monoclinic Cu(BF4)F2 [C2/m] by r2SCAN => volume per atom 12.0 Å³/atom
Rb4Fe2O3 [C2/m] by r2SCAN => volume per atom 24.5 Å³/atom
orthorhombic Mn(HF2)2 [Fddd] by r2SCAN+U+rVV10 => volume per atom 9.2 Å³/atom
rhombohedral Na2Cd4S5 [R3m] by r2SCANh => volume per atom 24.1 Å³/atom
trigonal MgBe2As2 [P-3m1] by PBE => volume per atom 16.1 Å³/atom
tetragonal BaPd2Sn2 [P4/nmm] by r2SCAN => volume per atom 24.5 Å³/atom
CaSnF6 [Fm-3m] by PBE => volume per atom 19.4 Å³/atom
tetragonal Sr3Fe2O5Cl2 [I4/mmm] by PBE => volume per atom 16.0 Å³/atom [experimental value: volume 15.31 Å³/atom (diffraction)]
monoclinic Y5Co2C8Cl2 [Pm] by PBE => volume per atom 16.4 Å³/atom
Heusler Ru2CrGe by r2SCAN => volume per atom 13.3 Å³/atom
monoclinic NaLu3O5 [Cm] by r2SCAN+rVV10 => volume per atom 13.7 Å³/atom
trigonal Hf3Ge2B4 [P-3m1] by PBE => volume per atom 13.0 Å³/atom
tetragonal Cs2SrICl3 [P4/nmm] by r2SCAN+rVV10 => volume per atom 40.8 Å³/atom
ZrRuAl [Cmcm] by r2SCAN => volume per atom 16.6 Å³/atom
Hf2InC MAX phase by r2SCAN => volume per atom 17.6 Å³/atom
tetragonal SrPt4Sn2 [I4/mcm] by PBE => volume per atom 20.9 Å³/atom
Sc2VMoC4 [P-6m2] by r2SCAN => volume per atom 10.9 Å³/atom
Nb2CP MAX phase by r2SCAN => volume per atom 13.7 Å³/atom
orthorhombic MgV2O3 [Immm] by r2SCAN+U => volume per atom 9.8 Å³/atom
YU2S2 [R-3m] by r2SCAN => volume per atom 19.9 Å³/atom
orthorhombic BaReN3 [Pbcm] by PBE => volume per atom 17.8 Å³/atom
orthorhombic TlInO2Cl2 [Pmm2] by r2SCAN => volume per atom 21.1 Å³/atom
triclinic AgVF8 [P-1] by r2SCAN+U => volume per atom 13.0 Å³/atom
tetragonal NaB5C [P4/mmm] by r2SCAN => volume per atom 9.6 Å³/atom
monoclinic FeCl2 [C2/m] by r2SCAN+U => volume per atom 22.9 Å³/atom [experimental value: FeCl2 (R-3m): volume 21.91 Å³/atom (diffraction)]
tetragonal U4NiSi3 [I4/mcm] by r2SCAN => volume per atom 18.4 Å³/atom
RhIrBe2 [I4/mmm] by r2SCAN => volume per atom 10.7 Å³/atom
NaOsAsO6 [P312], no spin by r2SCAN => volume per atom 12.5 Å³/atom
tetragonal PbBr2 [P42/mnm] by r2SCAN+rVV10 => volume per atom 37.8 Å³/atom [experimental value: PbBr2 (Pnma): volume 30.34 Å³/atom (diffraction)]
monoclinic LaTaO3(TeO3) [P21/m] by PBE => volume per atom 18.5 Å³/atom
rhombohedral CsRbO [R3m] by r2SCAN+rVV10 => volume per atom 29.4 Å³/atom
cubic Cs2AgBiBr6 [Fm-3m] by HSEsol => volume per atom 35.1 Å³/atom